r2SCAN+D3(BJ) predicts that the (100) facet of barium monosilicide (Cmcm) (5.0 Å thick film) has an electronic DOS in a window of about ±0.2 eV centered on the Fermi energy of 1.106 states/eV per atom.
PBE gives TaMoCN (P6̄m2) an electronic DOS in a window of about ±0.2 eV centered on the Fermi energy of 0.477 states/eV per atom and a mean carrier speed at the Fermi energy of 4.967 10⁵ m/s.
r2SCAN+rVV10 gives the (010) surface of Ta2W2Mo (Cm) (6.7 Å film) (remark: doubtful) an electronic DOS in a window of about ±0.2 eV centered on the Fermi energy of 0.836 states/eV per atom.
RPBE predicts that the (010) facet of niobium diantimonide (C2/m) (7.2 Å thick film) has an electronic DOS in a window of about ±0.2 eV centered on the Fermi energy of 0.616 states/eV per atom.
PBE gives NiSi (Pmmn) an electronic DOS in a window of about ±0.2 eV centered on the Fermi energy of 0.274 states/eV per atom and a mean carrier speed at the Fermi energy of 5.870 10⁵ m/s.
PBE predicts that the (112̄0) facet of TaNbN (P3m1) (7.7 Å thick film) has an electronic DOS in a window of about ±0.2 eV centered on the Fermi energy of 0.615 states/eV per atom.
WC predicts that the (001) surface of TaMo2 (Cmcm) (9.0 Å film) (remark: doubtful) has an electronic DOS in a window of about ±0.2 eV centered on the Fermi energy of 0.753 states/eV per atom.
LDA predicts that the (112̄0) facet of WC-type tungsten mononitride (8.6 Å thick film) has an electronic DOS in a window of about ±0.2 eV centered on the Fermi energy of 0.560 states/eV per atom.
PBEsol gives YCuAsP (P4/nmm) an electronic DOS in a window of about ±0.2 eV centered on the Fermi energy of 0.172 states/eV per atom.
r2SCAN predicts that the (101̄0) facet of NiCuSb₂ (P3̄m1) (10.5 Å thick film) has an electronic DOS in a window of about ±0.2 eV centered on the Fermi energy of 0.442 states/eV per atom.
PBEsol gives Ga₂AlBi₃ (I4̄m2) (remark: doubtful) an electronic DOS in a window of about ±0.2 eV centered on the Fermi energy of 0.064 states/eV per atom.
PBEsol predicts that the (001) facet of LaSbTe (P4/nmm) (9.4 Å thick film) (remark: doubtful) has an electronic DOS in a window of about ±0.2 eV centered on the Fermi energy of 0.148 states/eV per atom.
PBE+D3(BJ) gives a 2D form of 3R-tantalum disulfide (4 ML) an electronic DOS in a window of about ±0.2 eV centered on the Fermi energy of 0.730 states/eV per atom.
PBE predicts that the (101̄0) facet of Zr₂CO (R3̄m) (4.7 Å thick film) has an electronic DOS in a window of about ±0.2 eV centered on the Fermi energy of 0.671 states/eV per atom.
PBEsol gives the (100) surface of Si3C2Ge (Imm2) (4.8 Å film) an electronic DOS in a window of about ±0.2 eV centered on the Fermi energy of 0.501 states/eV per atom.
WC gives the (001) facet of orthorhombic SrCuO₂ (6.0 Å thick film) an electronic DOS in a window of about ±0.2 eV centered on the Fermi energy of 0.733 states/eV per atom.
RPBE predicts that the (112̄0) facet of InGaTe₂ (R3̄m) (6.3 Å thick film) has an electronic DOS in a window of about ±0.2 eV centered on the Fermi energy of 0.274 states/eV per atom.
r2SCAN predicts that the (100) facet of HfTiSi₂ (Pmn2₁) (7.4 Å thick film) has an electronic DOS in a window of about ±0.2 eV centered on the Fermi energy of 0.522 states/eV per atom.
optB88-vdW predicts that the (112̄0) facet of MoSiC₂ (P6₃mc) (7.8 Å thick film) has an electronic DOS in a window of about ±0.2 eV centered on the Fermi energy of 0.340 states/eV per atom.
In experiments on FeRh (Pm-3m), the ordered moment is 3 μB (CsCl structure, for Fe, neutron scattering). PW91 predicts that B2 FeRh (Pm-3m) has an electronic DOS in a window of about ±0.2 eV centered on the Fermi energy of 1.029 states/eV per atom, a mean carrier speed at the Fermi energy of 3.043 10⁵ m/s, a spin polarization ratio near the Fermi energy of -77.59 % and a largest single-site spin moment (m_max) of 3.154 μB.
LDA predicts that the (001) facet of Ir₂Co₃ (Immm) (6.5 Å thick film) has an electronic DOS in a window of about ±0.2 eV centered on the Fermi energy of 1.805 states/eV per atom, a spin polarization ratio near the Fermi energy of -9.30 % and a largest single-site spin moment (m_max) of 1.569 μB.
PBEsol predicts that the (110) facet of CaLaCd₂ (Fm3̄m) (5.4 Å thick film) has an electronic DOS in a window of about ±0.2 eV centered on the Fermi energy of 0.717 states/eV per atom.
PBE predicts that the (110) surface of Co (Fm-3m) (7.5 Å film) has an electronic DOS in a window of about ±0.2 eV centered on the Fermi energy of 1.122 states/eV per atom, a spin polarization ratio near the Fermi energy of -75.04 % and a largest single-site spin moment (m_max) of 1.826 μB.
LDA predicts that the (110) surface of MoSi2-type Hf2Cu (I4/mmm) (6.6 Å film) has an electronic DOS in a window of about ±0.2 eV centered on the Fermi energy of 1.280 states/eV per atom.